- ZnHgS2 [P3m1, No. 156], uniaxial strain ∥ [11-20]: +3%, transverse dimensions constant: HSE06@PBE theoretical energy gap 1.37 eV
- Mn2AsBr [P3m1, No. 156], at 4 gigapascals: revPBE theoretical energy gap 0.00 eV
- NbFePb2O6 [Pmm2, No. 25], antiferromagnetic order between adjacent (100) planes: B3LYP theoretical energy gap 3.20 eV; vs lab value: PbFe0.5Nb0.5O3 (perovskite, Cm): band gap = 2.55 eV (powder, UV-Vis spectroscopy)
- Ta2O5 [Pmmn, No. 59], ε_biax = -0.75% in the (100) plane: DFT (PBE) theoretical energy gap 2.15 eV; vs lab value: unstrained Ta2O5 (orthorhombic): band gap = 4.1 eV
- Co3NiGeSi3 [R3], +2% biaxial strain in the (0001) plane, other dimensions held: DFT (PBEsol) theoretical energy gap 0.00 eV
- Cs4AgF5 [C2/m]: HSE06@PBE theoretical energy gap 5.01 eV
- Bi3SbTe6 [R-3m, No. 166]: PBE0@PBE theoretical energy gap 0.93 eV
- SnTiBa2O6 [P4/mmm, No. 123]: vdW-DF-cx theoretical energy gap 1.97 eV
- AlWTi [P-6m2, No. 187]: RPBE theoretical energy gap 0.00 eV
- ReP2 [P63/mmc, No. 194]: DFT (PBE) theoretical energy gap 0.00 eV
- SnZn2SiO6 [R3, No. 146], ε_biax = +2.4% in the (0001) plane: PBE0@PBE theoretical energy gap 4.59 eV
- 3C-GaP: DFT (PBE) theoretical energy gap 1.56 eV; vs lab value: band gap = 2.24 eV (300 K)
- PtCrS4 [P2/m, No. 10]: HSE06 hybrid DFT theoretical energy gap 0.00 eV
- ilmenite-type SnCaO3: HSE06@PBE theoretical energy gap 4.72 eV; vs lab value: band gap = 4.4 eV (powder, optical absorption)
- Co2Ti2SiGe [P-6m2]: DFT (PBE) theoretical energy gap 0.00 eV
- Ir2TlPb2 [P-3m1], -1.2% uniaxial strain along [0001]: r2SCAN meta-GGA theoretical energy gap 0.00 eV
- zinc-blende SiGe [F-43m], -1% biaxial strain in the (001) plane: DFT (PBE) theoretical energy gap 0.49 eV; vs lab value: Si0.5Ge0.5 (alloy, amorphous): optical gap = 1.45 eV (film, hydrogenated a-Si,Ge:H, about 50 at.% Ge, glow discharge, Tauc plot)
- MoW4N5 [P-6m2, No. 187], ε_biax = +1% in the (0001) plane: DFT (PBEsol) theoretical energy gap 0.00 eV
- AlGaSc2O6 [R3, No. 146]: DFT (PBE) theoretical energy gap 4.46 eV
- GeSi2N4 [Pm, No. 6]: DFT (PBE) theoretical energy gap 3.49 eV
- Bi2S3 [R-3m, No. 166], -1% [11-20] uniaxial strain: DFT-LDA theoretical energy gap 0.42 eV; vs lab value: unstrained Bi2S3 (orthorhombic, Pnma): band gap = 1.3 eV
- WMo3S8, sheet, +3% uniaxial strain along a shortest lattice vector: HSE06@PBE theoretical energy gap 1.96 eV
- CsP4F13 [I-4], -1.5% uniaxial strain along [001]: HSE06@PBE theoretical energy gap 6.26 eV
- GaTaAs2Br2 [Pm]: r²SCAN+rVV10 theoretical energy gap 0.49 eV
- Al2GaP3 [Cc, No. 9]: HSE06@PBE theoretical energy gap 2.30 eV
- Hg2SeTe [R3m, No. 160]: PBE+D4 theoretical energy gap 0.00 eV
- MgGeSb2 [Pna21, No. 33]: PBE0@PBE theoretical energy gap 1.57 eV
- wurtzite GeC, at 1.5 gigapascals: DFT (PBE) theoretical energy gap 2.41 eV
- Pt2SSe3 [P1, No. 1]: PBE+D3(BJ) theoretical energy gap 0.00 eV
- Pb2TiSnO6 [Pmm2], +1.5% biaxial strain in the (001) plane: DFT (PBE) theoretical energy gap 2.14 eV
- Y2SiGeO7 [Cm, No. 8]: HSEsol theoretical energy gap 6.16 eV
- rhombohedral TiBaO3 [R3m, No. 160], ε_biax = +2.4% in the (0001) plane: GLLB-SC theoretical energy gap 4.69 eV; vs lab value: TiBaO3 (perovskite): band gap = 3.2 eV (approximate, undoped)